DFT results

Within rVV10, C6H3I2NSe3 in P-1 (remark: doubtful: the gap is so narrow that the bands may be inverted) is found to have a hole effective mass (harmonic mean over directions) of 0.819 m0.
Within r²SCAN, Ti2Ta3V3 in Immm is found to have a distance from vanadium to the furthest atom in its first coordination sphere of 3.174 angstrom.
Within GGA-PBEsol, NiPbH6 in R-3m is found to have a θD^el of 331.2 K.
Pd2TeSeS2 in P1 (P1 order with 44% unlike pairs) was studied in GGA-PBEsol, where its ΔHf equals -0.29 eV per atom.
When GeTe (R3m) at ambient pressure is measured, the refractive index is 6. γ-GeTe in Pnma (at 4 GPa) was studied in r²SCAN+rVV10, where its refractive index at 193 nm equals 1.712 and its extinction coefficient k at 193 nm equals 1.706.
P2S3O2 in C2/c was studied in r²SCAN+D3(BJ), where its average distance from the P site to its 2 nearest neighbors equals 2.090 angstrom.
Within GGA-PBEsol, CdHg4Se3STe in C2221 (+2% biaxial strain in the (010) plane) is found to have a calculated electronic band gap of 0.00 eV.
Within SOGGA11, Zr3SiP in Cmcm is found to have a V/N of 20.4 Å³/atom.
Within r²SCAN+rVV10, NiTa2F12 in P-1 is found to have a ΔHf of -3.27 eV per atom.
Within WC, Ni3Al5 in C2/m (remark: doubtful: it includes the strain energy of another functional's geometry) is found to have a ΔHf of -0.41 eV per atom.
C10H14N4NiO10 in P-1 was studied in HSEsol, where its calculated electronic band gap equals 4.05 eV.
Al5As4Bi in I-4 was studied in HSE, where its calculated electronic band gap equals 1.87 eV.
Within GGA-PBEsol, Na2SiSe3 in Cmc21 (remark: without LO-TO splitting) is found to have an ω_max(Γ) of 454 cm⁻¹.
NbPtAg3Pd in Pm (Amm2 order) was studied in r²SCAN, where its V/N equals 16.5 Å³/atom.
Within GGA-PBEsol, Pb3Sn3S2Se4 in P-3m1 is found to have a lowest zone-center optical phonon frequency (negative if imaginary) of 31.59 cm⁻¹.
Ta7Cu6 in R-3m (+1.5% biaxial strain in the (0001) plane, other dimensions held) was studied in r²SCAN (remark: doubtful), where its strain energy equals 9.013 meV per atom.
Within r²SCAN, TiCo6Ge6 in P6/mmm is found to have a N(E) within ~0.4 eV of EF of 0.632 states/eV per atom.
Ca3Ag2In in P4/mmm was studied in GGA-PBEsol, where its lowest zone-center optical phonon frequency (negative if imaginary) equals 63.45 cm⁻¹.
In the lab, Ta (P-421m) shows a volume of 18.41 Å³/atom (diffraction). Within OFR2, face-centered cubic elemental tantalum is found to have a V/N of 18.3 Å³/atom.
NdSiO in C2/m was studied in r²SCAN (remark: not the ground state), where its ΔHf equals -2.28 eV per atom.
RuAuCd2In2 in P4/mmm was studied in DFT-LDA (remark: doubtful), where its N(E) within ~0.4 eV of EF equals 0.540 states/eV per atom.
Within HSE03, Ba6MgAg in I4/mmm (remark: without LO-TO splitting) is found to have an ω_max(Γ) of 150 cm⁻¹.
Within WC, AmI2 in P21/c is found to have a maximum local spin moment of 6.612 Bohr magnetons.
AlMo5 in Cmmm (+1.5% biaxial strain in the (010) plane) was studied in r²SCAN, where its lattice parameter a equals 4.494 angstrom, its cell parameter along the b axis equals 9.270 angstrom, its c-axis length equals 4.525 angstrom, its mass per unit volume equals 8.927 g/cc, its mean nearest-neighbour distance equals 2.692 angstrom and its shortest bond length from Mo to its first coordination sphere equals 2.643 angstrom.